First-principles data

Crystal, Symmetry, Case, Method, Remark, Result, experiment
Au, Im-3m, "(1 1 0) surface plane, 4.6 Å slab", optB88-vdW, -, average DOS within approximately ±0.2 eV of the Fermi level 0.323 states/eV per atom, -
zinc-blende GaP, F-43m, "(1 1 0) surface plane, 9.6 Å slab", HSE06@PBE, -, CBM depth below vacuum 4.17 eV, "electron affinity 3.74 eV ((110) face, photoemission ionisation energy less the band gap)"
α-Li2O, -, "(1 1 1) surface plane, 7.9 Å slab", HSE06@PBE, -, CBM depth below vacuum 0.91 eV, -
ZnSiN2, P3m1, -, PET-MAD-S 1.6 (machine-learned potential), without LO-TO splitting, highest Γ-point phonon frequency 1021 1/cm, -